When the (11-20) facet of SrMg2N2 [P-3m1, no. 164] (7.3 Å thick film) is calculated with rSCAN, the electron affinity χ is 2.6 eV.

We ran PBE0 on the (100) facet of scandium phosphate [I-4, no. 82] (14.3 Å thick film) and found that its electron affinity χ is 3.2 eV.

We ran PBE+D3(BJ) on a chlorine dopant on a sulfur site (Cl_S) (site 3 of 3) in titanium trisulfide [P21/m, no. 11] (4.17% Cl doping, +0.75% biaxial strain in the (001) plane) (remark: doubtful) and found that its total spin moment per cell is 0.333 Bohr magnetons and its maximum site-projected spin moment is 0.084 Bohr magnetons.

When a neutral aluminum interstitial (Al_i) in Mg3GaAlO6 [R3m, no. 160] (44-atom cell, chemical potentials of the pure elements) is calculated with r2SCAN+D3(BJ) (remark: doubtful: it includes the strain energy of another functional's geometry), the formation enthalpy is 2.4 eV.

We ran DFT-PBEsol on a silicon dopant on a nitrogen site (Si_N) (site 2 of 4) in TlIn3N4 [P3m1, no. 156] (25% Si-doped) and found that its lattice parameter a is 3.575 Å, its c-axis lattice parameter is 12.99 Å, its doped-site bond distance d_avg, averaged over the 4 nearest neighbours is 2.671 Å and its lattice volume change on a per-atom basis is 12.68 %.

When a neutral niobium vacancy (V_Nb) (site 2 of 2) in TaNb3N4 [Imm2, no. 44] (cell size N_atoms = 32) is calculated with DFT-r2SCAN, the average outward movement of the atoms coordinating the defect site is 0.037 Å and the largest atomic shift in the host crystal is 0.077 Å.

We ran DFT-PBE on the (001) facet of rock-salt hafnium carbide [Fm-3m, no. 225] (7.0 Å thick film) and found that its work function φ is 3.8 eV. Experiment gives HfC (Fm-3m) a work function of 4.63 eV.

We ran PET-OMat-S (machine-learned potential) on the (110) facet of Mn2ZnAl [P4/mmm, no. 123] (5.7 Å thick film) and found that its surface energy γ is 1.7 J m⁻².